crystal  space group  case  functional  remark  result  measured
Pb₂ZrTiO₆  R3m  ε_biax = -0.5% in the (0001) plane  mBJ  -  directionally averaged hole effective mass (harmonic mean) 0.744 m_0  -
ZrSnSe4  -  sheet, -1.2% uniaxial strain in its plane, at right angles to a shortest lattice vector  DFT-PBE  -  WF 5.86 eV  -
Ga₄TeSe₃  P3m1  +1.5% [11̄00] uniaxial strain  PBE+D3(BJ)  -  average electron effective mass 0.08 m_0  -
HfZr₃O₈  Pmm2  ε_biax = +1% in the (010) plane  DFT-r2SCAN  -  strain energy per atom 1.954 meV per atom; average in-plane stress (tensile positive) 2.705 GPa  -
Gd₃ZrBi₅  P6₃/mcm  -  PBE+U  -  a-axis lattice constant 9.618 Å; unit-cell parameter c 6.516 Å  -
Li₂AgCl₃  C2/m  -  BLYP  doubtful  directionally averaged hole effective mass (harmonic mean) 1.391 m_0  -
CuSnO2  P4mm  -3% uniaxial strain along [100], other dimensions held  r²SCAN+D3(BJ)  -  N(E) within ~0.2 eV of E_F 0.338 states/eV per atom; average electron speed at the Fermi level 4.080 10⁵ m/s  -
ZrGeO₄  I4̄m2  ε_biax = +4.5% in the (110) plane  DFT-r2SCAN  -  strain energy per atom 35.78 meV per atom; average in-plane stress (tensile positive) 10.10 GPa  -
WMoSe₃Te  P3m1  -  PET-OMat-S+D3(BJ) (machine-learned potential)  -  cell volume per atom 20.9 Å³ per atom  -
PtNi7Ge7Si  Cm  +1.6% biaxial strain in the (001) plane  DFT-PBEsol  -  longest Ge bond length in the first coordination shell 2.838 Å; ε_⊥ (normal to the (001) plane) -1.768 %  -
ScCu₂AlO₄  P3̄m1  -  DFT-PBEsol  doubtful  directionally averaged hole effective mass (harmonic mean) 1.808 m_0  -
tetragonal zircon BiVO₄  I4₁/amd  -  DFT (LDA)  -  average electron effective mass 1.09 m_0  -
spinel Mg₂SiO₄  -  -2.4% [110] uniaxial strain  HSE06@PBE  -  calculated minimum direct band gap 7.004 eV  unstrained Mg2SiO4 (forsterite, olivine, Pnma): band gap = 8.8 eV (approximate)
ZrWB₄  P6̄m2  -  PET-OMat-S (machine-learned potential)  -  lowest zone-center optical phonon frequency (negative if imaginary) 91.82 cm-1  -
LaLuO₃  P3m1  ε_biax = +2.4% in the (0001) plane  HSE06@PBE  -  calculated minimum direct band gap 5.917 eV  unstrained LaLuO3 (perovskite, Pnma): optical gap = 5.6 eV
In₂SeS  P6̄m2  ε_biax = +2% in the (0001) plane  PET-MAD-S 1.6+D3(BJ) (machine-learned potential)  -  lowest zone-center optical phonon frequency (negative if imaginary) 21.10 cm-1  -
In₂Ga₂AlN₅  I4̄m2  -  PET-OMAD-S (machine-learned potential)  without LO-TO splitting  highest phonon wavenumber at q = 0 (without LO–TO splitting) 697 cm-1  -
PbSi₂  C2/m  ε_biax = -1.6% in the (001) plane  DFT-PBE  -  a-axis lattice constant 13.65 Å; b-axis lattice constant 4.125 Å; unit-cell parameter c 6.105 Å; crystallographic density D_x 5.607 g/cc; mean nearest-neighbor separation 2.452 Å; distance from lead to the closest atom in its first coordination shell 2.670 Å  -
Zr₄C₃N  Pm3̄m  -  LAK  -  calculated band-gap energy 0.00 eV  -
Fe₃CoB₄  Pm  -3% [010] uniaxial strain  DFT-PBE  -  calculated band-gap energy 0.00 eV  -
GeBiInSe₄  I4̄m2  under 2 GPa  DFT-PBE  doubtful  N(E) within ~0.2 eV of E_F 0.129 states/eV per atom  -
wurtzite InP  P6₃mc  -  PET-OMat-S (machine-learned potential)  -  cell volume per atom 26.4 Å³ per atom  InP (F-43m): volume = 25.27 Å³/atom (diffraction)
BaCaRu₂O₆  Imm2  -  PW91  doubtful: it includes the strain energy of another functional's geometry  formation energy per atom -1.83 eV per atom  -
HfZrO₄  P4̄m2  ε_biax = +0.8% in the (001) plane  DFT-PBEsol  -  static dielectric constant ε_0 79.3  Hf0.5Zr0.5O2 (alloy, Pca21): static permittivity = 36 (10 nm film, 1 kHz, zero bias, oxygen-rich (10 s ozone dose), ferroelectric, small-signal capacitance)